At the r²SCAN level, Cr2O3F (Amm2) shows a net magnetization of 0.8 μB/atom.

At the GGA-PBEsol level, CuIn4AuSn4 (C2) (remark: doubtful: the k-mesh, or the interpolation on it, may be too coarse) shows a N(E) within ~0.2 eV of E_F of 0.382 states/eV per atom.

According to MACE-MPA-0 (machine-learned potential), orthorhombic PbSnSTe (Pmm2) (-1.5% biaxial strain parallel to (001)) has a strain-induced change in total energy of 2.953 meV per atom and an avg. in-plane stress (+ = tension) of -0.991 GPa.

At the PET-OMat-S (machine-learned potential) level, hexagonal TaMoN2 (P-6) shows a volume of 11 Å³/atom.

At the PBE+D3(BJ) level, trigonal Mg4H2O5 (P-3m1) (+1.5% [1-100] uniaxial strain) shows a strain-induced change in total energy of 1.373 meV per atom and an axial stress under uniaxial loading (tensile positive) of 3.427 GPa.

At the HSE level, monoclinic ordered Al0.5In0.5N (Cm) (+1.5% equibiaxial strain in (001), other strain components zero) shows a calculated min. direct gap of 2.228 eV. Experimentally, Al0.5In0.5N (alloy, wurtzite, P63mc) has an optical gap of 2.56 eV (film, sputtered on sapphire, degenerate n-type 10^20-10^21 cm-3, Burstein-Moss shifted).

According to DFT-LDA, a two-dimensional structure of GaAs has an IP of 5.4 eV.

According to GGA-PBEsol, cubic K2TaCl6 (Fm-3m) ([110] axis strained by +3%, remaining dimensions unchanged) has a N(E) within ~0.2 eV of E_F of 0.806 states/eV per atom, a strain-induced change in total energy of 0.785 meV per atom and an axial stress under uniaxial loading (tensile positive) of 0.732 GPa.

At the GW (G0W0 from PBE) level, trigonal PbBr2 (P-3m1) shows a calculated min. direct gap of 3.567 eV. Experimentally, PbBr2 (Pnma) has a band gap of 4.1 eV (8 K, two-photon excitation spectroscopy).

According to GGA-PBE, Co3NiSb6As6 (R-3) has a cell length a of 12.31 Å and a cell length c of 7.618 Å.

According to GLLB-SC, spinel Zr3N4 has a directional harmonic mean hole mass ⟨1/m_h*⟩⁻¹ of 0.781 m_0.

According to GGA-PBEsol, hexagonal NbAu2 (P6/mmm) (at 3 GPa) has a N(E) within ~0.2 eV of E_F of 0.303 states/eV per atom, a polycrystalline shear modulus in the Voigt-Reuss-Hill approximation of 83.01 GPa, a VRH Young's modulus of 221.6 GPa, an elastic stiffness constant C11 of 366.4 GPa, an elastic stiffness constant C12 of 186.7 GPa and an elastic stiffness constant C13 of 110.6 GPa.

At the SevenNet-l3i5 (machine-learned potential) level, FeSb (Cmcm) (-2.4% biaxial strain in the (001) plane, other dimensions held) shows a strain-induced change in total energy of 12.21 meV per atom and an avg. in-plane stress (+ = tension) of -5.152 GPa.

According to GFN1-xTB (tight binding), cubic AgCl (F-43m) has a bulk modulus of 41 GPa. Experiment gives AgCl (Fm-3m) a bulk modulus of 44 GPa (adiabatic).

At the GGA-PBE level, monoclinic CoGe (C2/m) (+4.5% shear strain between [010] and [100]) shows a calculated band gap E_g of 0.0 eV. Experimentally, unstrained CoGe (P213) has a band gap of 0 eV (metallic, no gap).

At the PET-OMat-S (machine-learned potential) level, Sr2HfTiO6 (Pmm2) (-3% biaxial strain in the (100) plane) shows a volume of 13 Å³/atom.

At the GGA-PBEsol level, orthorhombic Ti2NbMo3 (Cmmm) (-2.4% biaxial strain parallel to (001)) shows a cell length a of 3.092 Å, a lattice parameter b of 4.462 Å, a cell length c of 13.40 Å, a ρ of 8.563 g/cc, a ⟨d_NN⟩ of 2.691 Å and a d_min(Ti–first shell) of 2.682 Å.

At the PET-MAD-S 1.6 (machine-learned potential) level, hexagonal Nb6AlSiC4 (P-6m2) shows an elastic stiffness constant C44 of 166.7 GPa.

At the DFT-LDA level, a two-dimensional structure of Sb2SeTe2 (remark: doubtful) shows an electron affinity of 4.7 eV.

According to GGA-PBEsol, tetragonal Cu2GeO4 (I-42m) (cell parameters taken from Cu2SiO4) has a N(E) within ~0.2 eV of E_F of 0.429 states/eV per atom.

At the LAK level, tetragonal ordered Ga0.6Al0.4P (I-4m2) shows an electron effective mass m* of 0.35 m_0.

At the r²SCAN level, cubic InF3 (Pm-3m) shows a volume of 18 Å³/atom. Experiment gives InF3 (R-3c) a volume of 15.19 Å³/atom (diffraction).

At the GGA-PBE level, orthorhombic MgZn2O3 (Cmc21) (+3% biaxial strain parallel to (001)) shows an electron effective mass m* of 0.23 m_0.

At the MACE-MPA-0+D3(BJ) (machine-learned potential) level, tetragonal HgBr (I4/mmm) (+0.8% [100] uniaxial strain) shows a strain-induced change in total energy of 0.045 meV per atom and an axial stress under uniaxial loading (tensile positive) of 0.058 GPa.